Simulation summary

Q: What does MACE-MPA-0 (machine-learned potential) give for wurtzite cadmium sulfide (P6₃mc, hexagonal) (+0.5% biaxial strain in the (11-20) plane)?
A: The cell volume per atom is 26 Å3/atom.
In the lab, unstrained CdS (P63mc) shows a volume of 25.12 Å³/atom (diffraction).

Task: estimate the DFT (r2SCAN) result for SnGa₂Zn₂ (P3̄m1, trigonal).
Answer: cell volume per atom 20 Å3/atom

Q: What does DFT (r2SCAN) give for V2Pd (P4/nmm) (at 2 GPa)?
A: The cell volume per atom is 14 Å3/atom.

Task: estimate the DFT (r2SCAN) result for AlGa₃AsSb₃ (Pmm2, orthorhombic) (-1.2% biaxial strain in the (100) plane).
Answer: cell volume per atom 27 Å3/atom

Q: What does SevenNet-l3i5 (machine-learned potential) give for Cs2ZnCl5 (P4/mmm)?
A: The cell volume per atom is 35 Å3/atom.

Q: What does DFT (LDA) give for AlGa₂InN₂As₂ (Pm, monoclinic)?
A: The cell volume per atom is 17 Å3/atom.

Q: What does r2SCAN+D3(BJ)-ATM give for RbKBr2F2 (Cmcm)?
A: The cell volume per atom is 25 Å3/atom.

Task: estimate the DFT-PBEsol result for TlKTeSe₄ (Cm, monoclinic) (+0.8% biaxial strain in the (001) plane).
Answer: cell volume per atom 29 Å3/atom

Q: What does r2SCAN+rVV10+SOC give for Sn3Si5 (R3m) (at 8 GPa)?
A: The cell volume per atom is 23 Å3/atom.

Q: What does vdW-DF-cx give for thortveitite-type indium germanate?
A: The cell volume per atom is 13 Å3/atom.
Experimentally, In2Ge2O7 (C2/m) has a volume of 12.73 Å³/atom (300 K, diffraction).

Task: estimate the hybrid DFT (HSE06) result for IrCdRbBr₆ (P312, trigonal).
Answer: cell volume per atom 35 Å3/atom

Q: What does PET-MAD-S 1.6 (machine-learned potential) give for Au₅Ba (F4̄3m, cubic)?
A: The cell volume per atom is 22 Å3/atom.
Measurements on Au5Ba (P6/mmm) find a volume of 21.23 Å³/atom (diffraction).